Calculated properties

Mg4Nb2O9 in P-3c1 was studied in r²SCAN0, where its static permittivity equals 12.5. Experimentally, it has a static permittivity of 11 (ceramic, microwave frequency).
Within r²SCAN with independent particles and HSE06's gap, where absorption reaches 1 per μm, monoclinic CrO4Sr (r²SCAN-relaxed geometry) is found to have a calculated optical gap of 4.31 eV. Experimentally, it has an optical gap of 2.45 eV (taken as an indirect gap, at an unstated temperature, by optical absorption, on a single crystal).
Within HSE06+D3, CsInTe2 in C2/c (remark: it relaxed far from the starting structure) is found to have a lattice constant a of 12.215 Å, a lattice constant b of 12.211 Å, a lattice constant c of 17.878 Å and a cell angle β of 103.25 degrees.
scheelite-type GeHfO4 was studied in rev-vdW-DF2, where its energy of formation equals -2.75 eV/atom.
Within vdW-DF3-opt2, rock-salt CTa is found to have an energy of formation of -0.67 eV/atom. Measurements on it find a formation enthalpy of -146.5 kJ/mol (298 K).
Within optB86b-vdW, clinopyroxene CaMgO6Si2 is found to have a bulk modulus of 112 GPa. As measured, CaMgO6Si2 (C2/c) has a bulk modulus of 104.1 GPa (monoclinic clinopyroxene, single crystal, 300 K, single-crystal XRD in diamond anvil cell).
rutile-type F2Fe was studied in HSEsol, where its volume equals 11.8 Å³/atom. Experiment gives F2Fe (P42/mnm) a volume of 12.16 Å³/atom (diffraction).
Tl2SeO4 in Pnma was studied in DFT-LDA (remark: it relaxed far from the starting structure), where its calculated least direct gap equals 3.02 eV.
Within LAK, chalcopyrite CdSiAs2 in I-42d is found to have an energy of formation of -0.20 eV/atom. Experiment gives it a formation enthalpy of -74.5 kJ/mol, or -0.193 eV/atom.
orthorhombic SiS2 in Ibam was studied in DFT (r2SCAN), where its cohesive energy equals 4.28 eV per atom. Measurements on it find a cohesive energy of 4.21 eV per atom (heats of formation).
As2U in P4/nmm, no. 129 was studied in PET-OMat (a learned potential that was trained on PBE), at its own relaxed structure and not DFT's, where its energy of formation equals -0.66 eV/atom. Measurements on it find a formation enthalpy of -252 kJ/mol (298 K).
Within r²SCANh, rutile F2Mn in P4_2/mnm, no. 136 is found to have a calculated band gap of 4.23 eV. Experimentally, it has a band gap of 9.0 eV (rutile).
orthorhombic InLaO3 in Pnma, no. 62 was studied in r²SCAN+D4, where its lattice constant a equals 5.936 Å, its lattice constant b equals 8.230 Å and its lattice constant c equals 5.723 Å. Measurements on it find a = 5.941, b = 8.219, c = 5.725 Å (orthorhombic perovskite, single crystal, Pnma setting, on the paper's own axes).
L12 FePd3 in Pm-3m was studied in DFT-LDA, where its lattice constant a equals 3.788 Å. Measurements on FePd3 (Pm-3m) find a = 3.848 Å (L1_2).
Eu2Ge2OS6Zn in P-42_1m, no. 113 (r²SCAN-relaxed geometry) was studied in CAM-B3LYP, where its calculated band gap equals 4.92 eV. Experiment gives it a band gap of 2.35 eV (powder, diffuse reflectance).
Within optB88-vdW, tetragonal EuO4V in I4_1/amd, no. 141 is found to have a net moment of 1.00 μB/atom.
chalcopyrite CuInS2 in I-42d was studied in vdW-DF-cx, where its energy of formation equals -0.50 eV/atom. Experiment gives it a formation enthalpy of -221.7 kJ/mol.
KAl3(SO4)2(OH)6 in R-3m was studied in BEEF-vdW, where its elastic constant C33 equals 49.4 GPa, its elastic constant C44 equals 33.4 GPa and its elastic constant C66 equals 60.7 GPa.
Within HSEsol, wurtzite CuH is found to have a bulk modulus of 117 GPa. In experiments on it, the bulk modulus is 72.5 GPa (298 K, DAC XRD compression).
Within DFT (PBEsol), spinel Cr2O4Zn is found to have an electronic permittivity of 6.42.
NaCl-type CHf was studied in hybrid DFT (HSE06), where its lattice constant a equals 4.630 Å. In experiments on CHf (Fm-3m), a = 4.641 Å.
Within DFT (PBE), NdO4P in P2_1/c, no. 14 is found to have a static permittivity of 12.1. Measurements on it find a static permittivity of 10.3 (ceramic, microwave frequency).
Within hybrid DFT (HSE06), GaP (remark: of the electrons alone, at long wavelengths) is found to have a refractive index of 2.99 and a birefringence of 0.000. In the lab, it shows a refractive index of 3.45 (300 K).
Within LAK, A15 GeV3 is found to have a spin moment of V of 1.29 μB.
Within MS2, zircon-type O4PTb is found to have an isotropic shear modulus of 60.5 GPa, an isotropic Young's modulus of 160 GPa, an isotropic Poisson's ratio of 0.322, an elastic constant C11 of 265 GPa, an elastic constant C12 of 33.8 GPa and an elastic constant C13 of 108 GPa.
Within DFT (PBEsol), LaNiO2 in P4/mmm is found to have a volume of 12.7 Å³/atom.
chalcopyrite AgFeSe2 in I-42d, no. 122 was studied in BLYP (remark: in its own antiferromagnetic order), where its net moment equals 0.00 μB/atom.
Within LC-ωPBE, B11Li6O22Rb5 in C2, no. 5 (r²SCAN-relaxed geometry) is found to have a calculated least direct gap of 11.83 eV.
Within r²SCAN+rVV10, CCr2Ge MAX phase is found to have a volume of 11.6 Å³/atom.
Within r²SCAN+D3, rock-salt CsH in Fm-3m, no. 225 is found to have an elastic constant C33 of 26.9 GPa, an elastic constant C44 of 4.5 GPa and an elastic constant C66 of 4.5 GPa.
Within RPBE, CuP2 in P2_1/c, no. 14 is found to have a lattice constant a of 5.864 Å, a lattice constant b of 4.877 Å, a lattice constant c of 7.623 Å and a cell angle β of 112.53 degrees. In the lab, it shows a = 5.8, b = 4.806, c = 7.526 Å (X-ray diffraction, on the paper's own axes).
MnO4S in Cmcm, no. 63 was studied in BEEF-vdW (remark: in its own antiferromagnetic order), where its net moment equals 0.00 μB/atom.